Relaxed structures from a DFT study of Mo on Cu's site in Cu2O (Pn-3m)

They can include metastable forms and reference structures, such as a clean host or a free molecule. Learned potentials proposed many of the starting structures, and made any amorphous part.

A periodic cell (Cu35MoO18, charge -1), relaxed in HSE06 with forces of up to 0.31 eV/Å left:
54
Lattice="0 -4.2466 -8.4931 -8.4931 0 4.2466 -4.2466 8.4931 0" pbc="T T T"
O -2.856 0.944 -7.304
Cu -6.387 4.274 -6.415
Cu -4.354 -2.017 -6.341
Cu -1.861 -0.172 -6.293
Cu -3.986 2.021 -6.203
O -5.212 3.221 -5.383
O -9.539 3.258 -5.374
O -5.385 -0.899 -5.304
O -0.847 -1.265 -5.249
Cu -6.451 -2.101 -4.401
Cu -8.495 0.025 -4.337
Cu -10.519 2.115 -4.262
Cu -6.316 2.197 -4.339
Cu -8.497 4.314 -4.293
Cu -4.222 4.269 -4.255
Cu -2.055 -2.147 -4.163
Cu -4.235 0.077 -4.236
O -7.51 -3.334 -3.503
O -7.428 1.145 -3.312
O -3.1 1.032 -3.155
O -7.491 5.357 -3.15
Cu -8.542 -2.328 -2.301
Cu -10.661 4.19 -2.325
Cu -4.148 6.829 -2.264
Cu -6.436 0.061 -2.216
Cu -8.491 2.171 -2.203
Cu -4.332 -2.065 -2.125
Cu -4.136 2.174 -2.145
Cu -6.319 4.359 -2.125
Cu -1.905 0.016 -1.994
O -9.613 3.2 -1.16
O -5.457 -1.02 -1.109
O -5.136 3.351 -1.129
Cu -6.837 6.777 -0.25
Cu -8.396 0.036 -0.055
Cu -6.252 2.304 -0.11
Cu -8.581 4.271 -0.086
Mo -4.499 8.115 -0.131
Cu -4.384 0.065 -0.028
Cu -2.113 1.978 -0.025
Cu -10.589 2.108 -0.022
Cu -10.706 6.384 -0.002
Cu -3.992 4.234 0.051
O -4.96 6.502 0.3
O -7.362 1.251 0.902
O -7.538 5.345 0.95
O -3.35 1.109 1.121
O -11.735 5.34 1.103
Cu -8.508 2.158 2.027
Cu -6.446 4.352 2.049
Cu -8.526 6.419 2.047
Cu -6.439 0.075 2.063
Cu -10.645 4.27 2.144
O -9.57 3.144 3.162

A periodic cell (Cu35MoO18, charge +1), relaxed in HSE06 with forces of up to 0.22 eV/Å left:
54
Lattice="0 -4.2466 -8.4931 -8.4931 0 4.2466 -4.2466 8.4931 0" pbc="T T T"
O -3.035 1.021 -7.361
Cu -4.253 -2.069 -6.435
Cu -1.972 -0.074 -6.362
Cu -6.346 4.308 -6.327
Cu -4.054 2.043 -6.088
O -5.304 -0.926 -5.425
O -9.613 3.195 -5.357
O -0.918 -1.157 -5.322
O -5.228 3.298 -5.245
Cu -6.368 -2.057 -4.428
Cu -8.485 0.011 -4.311
Cu -4.222 0.053 -4.277
Cu -10.637 2.146 -4.259
Cu -6.335 2.214 -4.263
Cu -8.53 4.266 -4.302
Cu -2.062 -2.118 -4.241
Cu -2.128 2.101 -4.236
Cu -4.194 4.344 -4.15
O -7.452 -3.238 -3.468
O -7.443 1.127 -3.272
O -7.466 5.333 -3.239
O -3.122 0.998 -3.128
Cu -8.427 -2.184 -2.26
Cu -10.652 4.248 -2.255
Cu -4.318 -2.115 -2.205
Cu -6.407 0.024 -2.221
Cu -8.512 2.154 -2.171
Cu -6.335 4.338 -2.159
Cu -4.316 6.769 -2.233
Cu -1.837 0.021 -2.073
Cu -4.177 2.15 -2.144
O -5.393 -1.073 -1.142
O -9.63 3.188 -1.123
O -5.21 3.299 -1.125
Cu -6.671 6.493 -0.582
Cu -4.257 -0.059 -0.087
Cu -8.42 0.033 -0.065
Cu -6.287 2.226 -0.087
Cu -8.569 4.271 -0.074
Mo -4.45 8.231 -0.124
Cu -2.079 1.962 -0.013
Cu -4.111 4.241 0.025
Cu -10.666 6.387 0.009
O -5.114 6.837 0.566
O -7.493 5.388 0.899
O -7.367 1.164 0.957
O -3.229 0.997 1.054
O -11.69 5.419 1.198
Cu -6.416 4.355 1.99
Cu -8.554 6.378 2.033
Cu -6.426 0.022 2.071
Cu -8.484 2.141 2.051
Cu -10.63 4.256 2.182
O -9.558 3.112 3.197

A periodic cell (Cu35MoO18, charge +1, net moment 2 μB), relaxed in HSE06:
54
Lattice="0 -4.2466 -8.4931 -8.4931 0 4.2466 -4.2466 8.4931 0" pbc="T T T"
O -3.184 1.066 -7.383
Cu -4.21 -2.063 -6.429
Cu -2.07 -0.029 -6.413
Cu -4.167 2.045 -6.093
Cu -6.43 4.262 -6.117
O -0.967 -1.112 -5.399
O -5.233 -0.889 -5.43
O -9.585 3.133 -5.383
O -5.266 3.207 -5.074
Cu -6.294 -2.009 -4.441
Cu -2.065 -2.126 -4.312
Cu -8.54 -0.024 -4.299
Cu -4.161 0.069 -4.252
Cu -10.703 2.138 -4.288
Cu -8.523 4.229 -4.328
Cu -2.138 2.144 -4.245
Cu -6.402 2.124 -4.141
Cu -4.185 4.327 -4.12
O -7.398 -3.168 -3.5
O -7.441 5.309 -3.289
O -7.524 1.032 -3.182
O -3.074 1.029 -3.101
Cu -8.425 -2.129 -2.307
Cu -10.625 4.293 -2.295
Cu -4.213 -2.106 -2.209
Cu -1.869 -0.165 -2.211
Cu -6.383 -0.004 -2.173
Cu -6.349 4.308 -2.18
Cu -4.435 6.607 -2.226
Cu -8.572 2.138 -2.143
Cu -4.173 2.131 -2.111
O -5.274 -1.053 -1.141
O -9.647 3.241 -1.126
O -5.274 3.244 -1.121
Cu -6.421 6.362 -0.581
Mo -0.109 -0.139 -0.247
Cu -8.456 -0.004 -0.065
Cu -6.33 2.165 -0.058
Cu -8.532 4.29 -0.092
Cu -4.196 -0.034 -0.038
Cu -2.093 1.984 -0.027
Cu -4.239 4.29 -0.01
Cu -10.59 6.411 -0.034
O -5.257 7.332 0.758
O -7.407 5.386 0.86
O -7.403 1.092 1.003
O -3.173 0.994 1.108
O -11.649 5.461 1.136
Cu -6.383 -0.033 2.046
Cu -8.522 2.112 2.047
Cu -6.352 4.365 1.976
Cu -8.483 6.359 2.006
Cu -10.628 4.28 2.126
O -9.591 3.124 3.143

A periodic cell (Cu35MoO18, net moment 3 μB), relaxed in HSE06 with forces of up to 0.22 eV/Å left:
54
Lattice="0 -4.2466 -8.4931 -8.4931 0 4.2466 -4.2466 8.4931 0" pbc="T T T"
O -2.906 0.922 -7.249
Cu -6.355 4.257 -6.487
Cu -4.303 -2.078 -6.42
Cu -4.061 2.049 -6.287
Cu -1.917 -0.171 -6.218
O -5.37 -0.985 -5.384
O -9.627 3.154 -5.395
O -5.227 3.239 -5.434
O -0.919 -1.263 -5.165
Cu -6.405 -2.109 -4.355
Cu -6.309 2.201 -4.353
Cu -8.449 0.062 -4.286
Cu -4.301 0.058 -4.294
Cu -8.596 4.225 -4.307
Cu -4.236 4.269 -4.254
Cu -2.148 -2.193 -4.163
Cu -10.463 2.025 -4.178
O -7.446 -3.257 -3.33
O -7.382 1.17 -3.257
O -3.232 1.094 -3.212
O -7.57 5.275 -3.191
Cu -4.549 6.641 -2.281
Cu -6.411 0.045 -2.175
Cu -4.231 2.223 -2.157
Cu -10.616 4.222 -2.172
Cu -8.442 -2.247 -2.139
Cu -4.357 -2.126 -2.124
Cu -2.008 0.087 -2.118
Cu -8.451 2.188 -2.141
Cu -6.379 4.342 -2.124
O -5.45 -1.077 -1.076
O -5.214 3.358 -1.083
O -9.533 3.217 -1.046
Cu -6.587 6.665 -0.455
Mo -0.211 -0.073 -0.247
O -4.563 6.605 -0.169
Cu -4.3 -0.025 -0.069
Cu -6.292 2.26 -0.069
Cu -8.449 -0.01 0.047
Cu -2.132 2.107 -0.035
Cu -10.627 2.155 0.001
Cu -8.463 4.335 -0.034
Cu -10.733 6.353 0.039
Cu -4.068 4.253 0.09
O -7.377 5.468 0.915
O -3.26 1.067 1.019
O -7.383 1.192 0.968
O -11.792 5.348 1.16
Cu -6.36 4.382 2.007
Cu -8.501 6.41 2.017
Cu -6.458 0.015 2.071
Cu -8.489 2.178 2.071
Cu -10.663 4.292 2.178
O -9.533 3.2 3.189

A periodic cell (Cu35MoO18, charge +2, net moment 1 μB), relaxed in HSE06:
54
Lattice="0 -4.2466 -8.4931 -8.4931 0 4.2466 -4.2466 8.4931 0" pbc="T T T"
Mo -4.281 4.195 -8.407
O -3.228 1.095 -7.466
Cu -4.201 -2.158 -6.452
Cu -2.159 0.027 -6.408
Cu -4.25 2.203 -6.416
Cu -6.292 4.216 -6.438
O -1.087 -1.057 -5.375
O -5.225 -1.037 -5.419
O -5.254 3.238 -5.29
O -9.548 3.236 -5.231
Cu -6.265 -2.053 -4.299
Cu -2.094 -2.098 -4.255
Cu -4.232 0.045 -4.317
Cu -6.347 2.173 -4.251
Cu -8.479 0.005 -4.235
Cu -10.678 2.212 -4.227
Cu -8.445 4.291 -4.195
Cu -4.179 4.264 -4.198
O -7.347 -3.13 -3.231
O -7.439 1.114 -3.216
O -3.234 1.117 -3.21
O -7.356 5.344 -3.152
Cu -8.464 -2.1 -2.153
Cu -4.24 -2.111 -2.151
Cu -6.412 0.01 -2.174
Cu -2.183 0.009 -2.191
Cu -8.485 2.138 -2.113
Cu -4.299 2.135 -2.116
Cu -6.35 4.249 -2.073
Cu -10.569 4.265 -2.125
Cu -4.215 6.346 -2.125
O -5.378 -1.097 -1.136
O -5.348 7.426 -1.122
O -5.353 3.142 -1.004
O -9.539 3.192 -1.044
Cu -4.29 -0.069 -0.069
Cu -8.527 -0.03 -0.027
Cu -2.067 1.988 0.012
Cu -6.417 2.068 0.047
Cu -10.628 2.154 0.001
Cu -4.282 4.231 0.007
Cu -8.494 4.264 0.031
Cu -10.613 6.332 -0.018
Cu -6.408 6.38 0.005
O -3.189 0.948 1.008
O -7.476 0.981 1.099
O -11.589 5.285 1.125
O -7.463 5.347 1.106
Cu -6.357 4.267 2.093
Cu -6.441 -0.017 2.23
Cu -8.49 2.017 2.21
Cu -10.551 4.189 2.178
Cu -8.516 6.395 2.191
O -9.518 3.113 3.257

A periodic cell (Cu35MoO18, charge +2, net moment 3 μB), relaxed in HSE06:
54
Lattice="0 -4.2466 -8.4931 -8.4931 0 4.2466 -4.2466 8.4931 0" pbc="T T T"
Mo -4.357 4.245 -8.377
O -3.233 1.101 -7.471
Cu -4.226 -2.143 -6.434
Cu -2.155 0.036 -6.415
Cu -4.252 2.19 -6.414
Cu -6.333 4.236 -6.411
O -1.084 -1.067 -5.399
O -5.265 -1.042 -5.397
O -5.261 3.246 -5.313
O -9.567 3.24 -5.242
Cu -6.284 -2.069 -4.267
Cu -2.096 -2.107 -4.277
Cu -4.249 0.035 -4.31
Cu -6.346 2.18 -4.263
Cu -8.471 0.007 -4.232
Cu -10.688 2.217 -4.226
Cu -8.456 4.284 -4.204
Cu -4.178 4.259 -4.215
O -7.296 -3.156 -3.164
O -7.418 1.109 -3.22
O -3.243 1.113 -3.217
O -7.356 5.333 -3.171
Cu -6.393 0.007 -2.168
Cu -2.2 -0.017 -2.221
Cu -4.237 6.317 -2.156
Cu -8.412 -2.099 -2.133
Cu -4.219 -2.115 -2.15
Cu -8.458 2.126 -2.106
Cu -4.3 2.132 -2.118
Cu -6.351 4.238 -2.086
Cu -10.498 4.273 -2.063
O -5.356 7.405 -1.172
O -5.353 -1.094 -1.127
O -5.354 3.136 -1.005
O -9.49 3.166 -1.006
Cu -4.283 -0.052 -0.061
Cu -6.417 6.379 -0.052
Cu -8.532 -0.038 -0.038
Cu -2.089 2.02 0.014
Cu -10.614 2.137 0.008
Cu -6.42 2.064 0.046
Cu -4.284 4.231 0.001
Cu -10.602 6.335 -0.02
Cu -8.463 4.266 0.051
O -3.201 0.979 1.022
O -7.493 0.985 1.094
O -11.584 5.275 1.109
O -7.445 5.38 1.104
Cu -6.367 4.282 2.103
Cu -6.446 -0.009 2.211
Cu -8.501 2.024 2.209
Cu -10.554 4.186 2.173
Cu -8.522 6.406 2.185
O -9.521 3.117 3.264

A periodic cell (Cu35MoO18, charge +3, net moment 2 μB), relaxed in DD-RSH-CAM:
54
Lattice="0 -4.2466 -8.4931 -8.4931 0 4.2466 -4.2466 8.4931 0" pbc="T T T"
Mo -4.249 4.212 -8.449
O -3.211 1.065 -7.458
Cu -4.225 -2.149 -6.41
Cu -6.368 0.008 -6.364
Cu -2.157 0.014 -6.39
Cu -4.244 2.162 -6.397
Cu -6.309 4.225 -6.424
O -5.257 -1.055 -5.368
O -1.087 -1.052 -5.347
O -9.548 3.208 -5.291
O -5.275 3.211 -5.281
Cu -6.288 -2.072 -4.255
Cu -2.143 -2.086 -4.255
Cu -4.238 0.035 -4.295
Cu -8.463 0.01 -4.248
Cu -10.672 2.191 -4.236
Cu -6.341 2.156 -4.238
Cu -4.2 4.234 -4.22
Cu -8.483 4.284 -4.233
O -7.43 1.115 -3.201
O -3.208 1.088 -3.194
O -7.288 -3.063 -3.092
O -7.394 5.327 -3.141
Cu -6.367 0.021 -2.182
Cu -2.185 -0.022 -2.166
Cu -4.28 6.298 -2.151
Cu -8.427 -2.068 -2.08
Cu -4.246 -2.117 -2.13
Cu -4.268 2.119 -2.115
Cu -8.461 2.167 -2.141
Cu -10.533 4.301 -2.079
Cu -6.335 4.288 -2.068
O -5.429 7.316 -1.172
O -5.351 -1.085 -1.104
O -9.518 3.178 -1.046
O -5.325 3.173 -1.046
Cu -10.662 6.343 -0.065
Cu -8.536 -0.013 -0.003
Cu -4.256 -0.025 -0.043
Cu -2.06 2.031 0.01
Cu -10.607 2.116 0.001
Cu -6.386 2.094 0.02
Cu -4.27 4.238 0.009
Cu -8.495 4.272 -0.003
Cu -6.441 6.31 -0.043
O -3.192 1.008 1.04
O -7.458 1.021 1.061
O -11.62 5.295 1.077
O -7.475 5.313 1.098
Cu -8.516 6.404 2.133
Cu -6.42 -0.008 2.17
Cu -8.484 2.042 2.193
Cu -10.572 4.214 2.165
O -9.52 3.15 3.228
